DFT (r2SCAN) run on willemite-II Si3N4 (space group I-43d, no. 220), uniaxially strained by +2% along [001], zero transverse strain finished: theoretical energy gap = 4.56 eV [lab value: unstrained Si3N4 (amorphous): band gap 5.0 eV (approximate value)]
DFT (PBEsol) run on ZnZrH6 (space group R-3m, no. 166), pressurized to 20 GPa finished: theoretical energy gap = 0.00 eV
DFT (r2SCAN) run on ordered Sn0.4Si0.6 (space group Cm, no. 8), (001) biaxial strain, ε∥ = +2%, ε⊥ = 0 finished: theoretical energy gap = 0.45 eV
HSEsol run on CuGaSTe (space group I2_12_12_1, no. 24), (010) in-plane biaxial strain of -2.4% finished: theoretical energy gap = 1.17 eV
PBE0 run on 3R-YCuO2, +0.5% [0001] uniaxial strain finished: theoretical energy gap = 4.72 eV [lab value: unstrained YCuO2 (phase not stated): optical gap 3.5 eV]
DFT (PBEsol) run on CdZnIn4O8 (space group F-43m), +1.5% uniaxial strain along [001], other dimensions held finished: theoretical energy gap = 0.93 eV
DFT (r2SCAN) run on MgZn3O4 (space group Pm), +0.75% shear strain between [001] and [100] finished: theoretical energy gap = 1.82 eV [lab value: Mg0.25Zn0.75O (alloy, wurtzite, P63mc): band gap 3.8 eV (film, 300 K, optical absorption)]
DFT (LDA) run on BiMn2ScO6 (space group R3), -2.4% biaxial strain in the (0001) plane, other dimensions held (remark: doubtful: the gap is so narrow that the bands may be crossed or inverted) finished: theoretical energy gap = 0.06 eV